Computed values

ZrCl₃ in P6₃/mcm, hexagonal by revPBE+D3 -> lattice parameter a 6.259 Å, c-axis lattice parameter 6.003 Å; vs experiment: a = 6.384, c = 6.134 Å (powder, Guinier X-ray diffraction)